First-principles data

Crystal, Space group, Functional, Bulk modulus [GPa], measured
NiS, Fm-3m, DFT (r2SCAN), 41, "NiS (NiAs type, P63/mmc): bulk modulus 156 GPa (diamond-anvil powder XRD)"
Fe₅Ni₃, No. 65, DFT (r2SCAN), 180, -
Lu4C3, I-43d, DFT (r2SCAN), 100, -
Sn₃W₂O₉, No. 14, DFT (r2SCAN), 14, -
Bi₆TeO₁₂, No. 148, DFT (r2SCAN), 70, -
Fe4AlGe, C2/m, DFT (r2SCAN), 152, -
Bi₂Ir₂Te₃, No. 166, r2SCAN+D4, 44, -
Cu₂Ga₂Se₃S, No. 5, DFT (r2SCAN), 73, -
RbCrTiV₂O₈, No. 8, DFT (r2SCAN), 153, -
ErGa₃, No. 221, DFT (r2SCAN), 77, -
LiLuF4, I41/amd, DFT (r2SCAN), 91, "LiLuF4 (tetragonal I4_1/a, I41/a): bulk modulus 85 GPa (Birch-Murnaghan fit to experimental P-V data)"
HgIn₂Se₄ (mercury indium selenide), No. 111, r2SCAN+rVV10, 37, -
Mn3BeSi4, P4/mmm, DFT (PBEsol), 211, -
L12 Ni₃Cu, -, DFT (r2SCAN), 206, -
V₃AlH, No. 136, DFT (r2SCAN), 174, -
Li₁₇Mg₅Pd₇Ge₇Te₄, No. 160, r2SCAN+rVV10, 55, -
YB₄ (yttrium tetraboride), No. 127, DFT (r2SCAN), 183, "bulk modulus 185 GPa (powder, high-pressure X-ray diffraction)"
Sn2GeOsS4, P1, DFT (r2SCAN), 71, -
CsDySb2Se5, Pnma, r2SCAN+rVV10, 33, -
ZnPd₃O₇, No. 2, DFT (r2SCAN), 107, -
SrPd₂Sn, No. 166, DFT (PBEsol), 61, -
V₂B₂C, No. 166, DFT (PBEsol), 300, -
MnGa₂Al₂, No. 224, DFT (r2SCAN), 86, -
Sr₂LaCu₃O₇, No. 47, DFT (r2SCAN), 133, -